* L11 CoPt in R-3m: r2SCAN meta-GGA volume 13.4 Å³ per atom [expt.: CoPt (P4/mmm): volume 13.34 Å³/atom (diffraction)]
* Li2Si2O5 in Ccc2: r2SCAN meta-GGA net moment 0.00 μB per atom
* Ca3GeMg6Si3Sn(11-20) surface in P6_3, hexagonal: r2SCAN meta-GGA ionization potential 2.59 eV
* NaCaTmS3 in Imm2: HSE06 hybrid DFT (remark: 4f levels left out) computed band gap 3.01 eV
* Li2ZnAl2(CN2)5 in C2221, (510) surface: r2SCAN meta-GGA surface energy 0.54 J/m²
* nickel tellurite in Pnma, orthorhombic: r2SCAN+U volume 11.7 Å³ per atom
* intermetallic TiNb2 in P2_1/m, monoclinic: r2SCAN+rVV10 net moment 0.00 μB per atom
* potassium iron telluride K5Fe8Te10 in I4/m, tetragonal: r2SCAN meta-GGA volume 28.5 Å³ per atom